Y2RuAl (P4/mmm) by r²SCAN -> principal EFG component V_zz at the Al site -0.14 ×10²¹ V/m², asymmetry parameter η of the Al EFG tensor 0.00, unsigned quadrupole coupling constant (QCC) of Al 0.485 MHz, Al NQR frequency ν_NQR (highest line) 0.145 MHz
Y2FeIrAl4 (Amm2) by r²SCAN -> density of electronic states at ε_F 0.60 per eV per atom
PS5Cl (P1) by r2SCAN+rVV10 -> principal EFG component V_zz at the P site 5.62 ×10²¹ V/m², asymmetry parameter η of the P EFG tensor 0.95, principal EFG component V_zz at the Cl site 27.9 ×10²¹ V/m², asymmetry parameter η of the Cl EFG tensor 0.07, unsigned quadrupole coupling constant (QCC) of Cl 55.1 MHz, Cl NQR frequency ν_NQR (highest line) 27.6 MHz
Ba(ClO4)2 (barium perchlorate) (Fddd) by r²SCAN -> conduction-band effective mass 0.69 m_e
KNaPb2Br6 (R3) by r2SCAN+rVV10 shifted to the HSE06 gap -> direct-transition absorption onset at α = 1 × 10⁴ cm⁻¹ 3.54 eV, calculated energy difference ΔE (absorption onset minus band gap) 0.05 eV, direct-transition absorption onset at α = 10 × 10⁴ cm⁻¹ 3.91 eV, α_direct at λ = 589 nm 0.00 per μm, ideal solar cell efficiency η (thickness L = 0.5 μm, direct absorption) 1.0 %
C18H16 (C2/c) by r2SCAN+rVV10 -> energy above hull (E_hull) 133 meV atom⁻¹, cohesive energy 5.20 eV per atom, mass per unit volume 1.34 g/cm^3
Hf6VBi2 (P-62m) by r²SCAN -> first-neighbor distance r(Hf–V) 2.65 Å, first-neighbor distance r(Hf–Bi) 3.04 Å
Na2BiPuS4 (P2/m) by r²SCAN -> average volume per atom 23.9 Å³ per atom
Pu(TeO3)2 (P21/c) by r²SCAN -> average volume per atom 15.3 Å³ per atom; vs experimental value: volume 14.92 Å³/atom (diffraction)
C16H14N4O3S (P-1) by HSE -> calculated minimum direct energy gap 2.35 eV, calculated energy gap including spin-orbit interaction 2.35 eV
ScCuAu4Zn2 (R-3m) by r²SCAN -> unscreened free-electron (Drude) plasma energy 5.76 eV, minimum Drude plasma frequency over polarization directions 4.35 eV, lowest volume plasmon energy E_p 11.53 eV, plasmonic FOM (−Re ε/Im ε) at 633 nm 0.71, solar absorptance at zero transmittance 30 %, visible light transmission (VLT) through a 10 nm film 29 %
Sc5TiIn2 (Amm2) by r²SCAN -> magnetization 0.30 T, spin polarization P at the Fermi energy 46 %
Pt2Ga2O7 (Fd-3m) by HSE -> calculated E_gap 4.38 eV
V2Ni5Rh2 (P-1) by r²SCAN -> real dielectric function ε_1(633 nm) -9.5, ε″(633 nm) 40
Cd3ZnCl8 (R-3m) by r2SCAN+rVV10 shifted to the HSE06 gap -> ordinary-ray index of refraction at a wavelength of 589 nm 1.90, refractive index for 589 nm light polarised parallel to the c-axis 1.85
LaCu3Al5 (Cmcm) by r²SCAN -> number of electrons in occupied 5d states per La atom 2.1, occupied La 5d band center relative to the Fermi level -2.08 eV, number of electrons in occupied 4f states per La atom 0.2, occupied La 4f band center relative to the Fermi level -1.58 eV, number of electrons in occupied 3d states per Cu atom 9.7, occupied Cu 3d band center relative to the Fermi level -4.02 eV